Simulation summary

EAM (force field) predicts that Mo₃TaW₂ (Cmm2) has an atomic volume of 16.0 Å³/atom. DFT (PBE) gives orthorhombic Ag₃Sn an atomic volume of 19.4 Å³/atom. Measurements on it find a volume of 18.49 Å³/atom (diffraction). MACE-MPA-0 (machine-learned potential) predicts that Si (elemental silicon) (C2/m) has an atomic volume of 21.2 Å³/atom. Experimentally, Si (Fd-3m) has a volume of 20.02 Å³/atom (298 K, diffraction). DFT (PBEsol) gives ordered W₀.₆Mo₀.₄ (I4/mmm) an atomic volume of 15.5 Å³/atom. DFT (PBEsol) predicts that HfTiGe2Si2 (C2) has an atomic volume of 15.7 Å³/atom. PET-MAD-S 1.6 (machine-learned potential) gives K4AgAuSbAs (Cm) an atomic volume of 31.9 Å³/atom. DFT (r2SCAN) gives anatase iridium dioxide (I4₁/amd) an atomic volume of 12.1 Å³/atom. Measurements on IrO2 (P42/mnm) find a volume of 10.68 Å³/atom (diffraction). DFT (PBEsol) gives FePdSi4 (R-3m) an atomic volume of 14.2 Å³/atom. MACE-MPA-0 (machine-learned potential) predicts that Ge₃NiPt₂Ti₃ (I4̄m2) has an atomic volume of 17.2 Å³/atom. MACE-MPA-0 (machine-learned potential) gives hexagonal tungstic oxide (P6/mmm) an atomic volume of 15.7 Å³/atom. Experiment gives it a volume of 14.99 Å³/atom (diffraction). GFN1-xTB (tight binding) gives AlGa7P7Sb (Cm) an atomic volume of 23.0 Å³/atom. PET-OMAD-S (machine-learned potential) predicts that AlAs (aluminium arsenide) (C2/m) has an atomic volume of 23.8 Å³/atom. Measurements on AlAs (F-43m) find a volume of 22.67 Å³/atom (diffraction). DFT (PBEsol) predicts that Ge (germanium) has an atomic volume of 23.0 Å³/atom. In the lab, it shows a volume of 22.64 Å³/atom (298 K, diffraction). DFT (PBE) predicts that thortveitite (scandium pyrosilicate) has an atomic volume of 11.8 Å³/atom. When it is measured, the volume is 11.47 Å³/atom (diffraction). DFT (LDA) predicts that AgTi₂ (I4/mmm) has an atomic volume of 16.0 Å³/atom. DFT (LDA) predicts that ordered TlInI₀.₂₅Cl₀.₇₅Br (I4mm) has an atomic volume of 28.0 Å³/atom. SevenNet-l3i5+D3(BJ) (machine-learned potential) predicts that Al₂O₅P (P1̄) has an atomic volume of 9.9 Å³/atom. DFT (PBEsol) gives C₃HfNb₂ (Immm) an atomic volume of 11.4 Å³/atom. r²SCAN+rVV10 predicts that Ge₂Sc₂SeTe₄ (Cm) has an atomic volume of 28.1 Å³/atom. r²SCAN+D3(BJ) predicts that WMoTe4 (Pmn21) has an atomic volume of 26.0 Å³/atom. DFT (r2SCAN) gives Si₄VW (Cmmm) an atomic volume of 13.0 Å³/atom. PET-OMAD-S (machine-learned potential) predicts that ordered Sn₀.₂₅Si₀.₂₅Ge₀.₅ (I4̄2d) has an atomic volume of 24.5 Å³/atom. PET-OMAD-S+D3(BJ) (machine-learned potential) gives Hg₃SSe₃Te₂Zn₃ (P31m) an atomic volume of 25.7 Å³/atom. GFN1-xTB (tight binding) predicts that ordered Sn₀.₃₇₅Si₀.₆₂₅ (P4̄3m) has an atomic volume of 25.6 Å³/atom. DFT (PBEsol) predicts that Mo2WO9 (Cmmm) has an atomic volume of 14.9 Å³/atom. WC gives AsO₆PbSb (P312) an atomic volume of 13.8 Å³/atom. vdW-DF predicts that ordered Sn₀.₅Si₀.₅O₂ (Cmmm) has an atomic volume of 10.7 Å³/atom. DFT (PBEsol) predicts that Lu2Pd2In (P4/mbm) has an atomic volume of 20.3 Å³/atom. EAM (force field) gives Al₂Cu (P2/m) an atomic volume of 15.2 Å³/atom. In the lab, Al2Cu (I4/mcm) shows a volume of 14.96 Å³/atom (diffraction). DFT (PBEsol) predicts that P₄TaV₃ (Cm) has an atomic volume of 13.6 Å³/atom. DFT (PBEsol) gives AgSbO₃ (silver metaantimonate) (P4/mbm) an atomic volume of 12.0 Å³/atom. Measurements on AgSbO3 (Fd-3m) find a volume of 13.44 Å³/atom (298 K, diffraction). PET-OMat-S+D3(BJ) (machine-learned potential) gives SrAlInS4 (Ama2) an atomic volume of 24.1 Å³/atom.